DFT results

TaRuCoGa in No. 216; DFT-LDA; total magnetic moment per atom 0.18 μB per atom
CdBe2HgTe4 in I-42m; HSE06 hybrid DFT; computed minimum direct band gap 1.960 eV; harmonic average of the effective mass of holes over crystal directions 0.242 m₀
Hf3Zr2C4N in R3m; rMS-RPBEl; electronic DOS in a window of about ±0.2 eV centered on the Fermi energy 0.155 states/eV per atom
C49 hafnium digermanide; RPA@r2SCAN; formation energy per atom -0.45 eV per atom
CuTi₄Al₅ in No. 123; r2SCAN+SOC; atomic volume 15.4 Å³/atom
CoNi3 in I4/mmm; optB88-vdW (remark: doubtful: it includes the strain energy of another functional's geometry); formation energy per atom 0.01 eV per atom
PdNiIn4 in P4/mmm; DFT (PBEsol); lowest Γ-point phonon frequency excluding acoustic modes (imaginary reported as negative) 81.82 cm-1
RuO2 in P42/mnm, -0.5% biaxial strain in the (110) plane; MS-B86bl; atomic volume 10.5 Å³/atom; vs lab value: unstrained RuO2 (P42/mnm): volume = 10.45 Å³/atom (diffraction)
ε-tantalum(III) nitride in No. 189, +2% [11̄00] uniaxial strain; MACE-MPA-0 (machine-learned potential); atomic volume 11.2 Å³/atom; vs lab value: unstrained TaN (P-62m): volume = 11.34 Å³/atom (diffraction)
Ca2In6SiGe in Amm2; DFT (PBEsol); atomic volume 25.8 Å³/atom
Y₃TaO₇ in No. 63, [001]–[100] shear strain: +4.5%; HSE06 hybrid DFT; avg. NN distance rNN 2.085 Å; distance from oxygen to the closest atom in its first coordination shell 1.966 Å; d_max from O to its first coordination shell 2.359 Å
AlPb₂NbO₆ in No. 38; DFT (PBEsol) (remark: doubtful); me* 0.89 m₀
Fe₃Co₄Si in No. 141; MACE-MPA-0 (machine-learned potential); atomic volume 11.3 Å³/atom
AlGaO₃ in No. 15, (001)-plane biaxial strain: +1.6%, cell clamped out of plane; SOGGA; me* 0.31 m₀
NiCuAl₂ in No. 44, (001)-plane biaxial strain: +3%, cell clamped out of plane; AM05; electronic DOS in a window of about ±0.2 eV centered on the Fermi energy 0.404 states/eV per atom; mean magnitude of the group velocity on the Fermi surface 6.428 10⁵ m/s
perovskite magnesium metagermanate in No. 62; HSE06@PBE; computed minimum direct band gap 4.959 eV; vs lab value: MgGeO3 (Pbca): optical gap = 5.68 eV (polycrystal, 295 K, diffuse reflectance)
BaCu2O2 in I41/amd, +3% biaxial strain in the (110) plane; r2SCAN meta-GGA; atomic volume 16.8 Å³/atom; vs lab value: unstrained BaCu2O2 (I41/amd): volume = 16.48 Å³/atom (diffraction)
RbCuCoTe₂ in No. 119, using the RbCuMnTe₂ cell parameters; DFT-LDA; total magnetic moment per atom 0.48 μB per atom
Ta₄IrRhAl₆ in No. 164; PET-OMAD-S (machine-learned potential); formation energy per atom -0.56 eV per atom
Cd₂InBiO₆ in No. 146; r2SCAN0; computed band gap 2.43 eV
BaS (barium monosulfide) in No. 194, [0001]–[112̄0] shear strain: +4.5%; OFR2; strain-induced change in total energy 5.286 meV per atom; shearing stress (τ) 1.197 GPa
CoNi₅Si₆ in No. 25; PET-OMat-S (machine-learned potential); isotropic shear modulus μ (Hill approximation) 71.70 GPa; Young's modulus (Voigt–Reuss–Hill average) 190.2 GPa; Voigt-Reuss-Hill Poisson ratio ν_VRH 0.326; polycrystalline P-wave velocity 6.665 km s⁻¹; aggregate shear-wave velocity VS 3.385 km s⁻¹; Debye temperature derived from elastic moduli 500.1 K
HfTaSe3Te in P3m1; r2SCAN+rVV10; formation energy per atom -1.08 eV per atom
C₈H₈OSe₂ in No. 2; HSE06+D3; cell length a 7.011 Å; cell parameter along the b axis 8.051 Å; c-axis length 8.209 Å; volumetric mass density 2.183 g/cm3; avg. NN distance rNN 1.226 Å; distance from carbon to the closest atom in its first coordination shell 1.086 Å
B₃AlN₃As in No. 25; SCAN+rVV10; formation energy per atom -0.75 eV per atom
ordered Ba₀.₅Sr₀.₅WO₄ in No. 82; HSE06 hybrid DFT; computed minimum direct band gap 6.171 eV; harmonic average of the effective mass of holes over crystal directions 2.728 m₀
K₂HgGeSe₄ in No. 121; TPSS; me* 0.44 m₀
Ti₅MoFe₆ in No. 71, +3.6% [100] uniaxial strain; EAM (force field); strain-induced change in total energy 9.648 meV per atom; axial stress under uniaxial loading (tensile positive) 6.253 GPa
MgGa₂SnO₆ in No. 146; DFT (PBEsol); computed minimum direct band gap 2.636 eV
Hf5Ta in P-62m; HSE06 hybrid DFT; electronic DOS in a window of about ±0.2 eV centered on the Fermi energy 0.840 states/eV per atom
Cs₃AlF₆ (caesium hexafluoroaluminate) in No. 87; M06-SX; me* 0.43 m₀
Cu₂CoSn in No. 160, at 2.5 GPa; HSE06 hybrid DFT; total magnetic moment per atom 0.45 μB per atom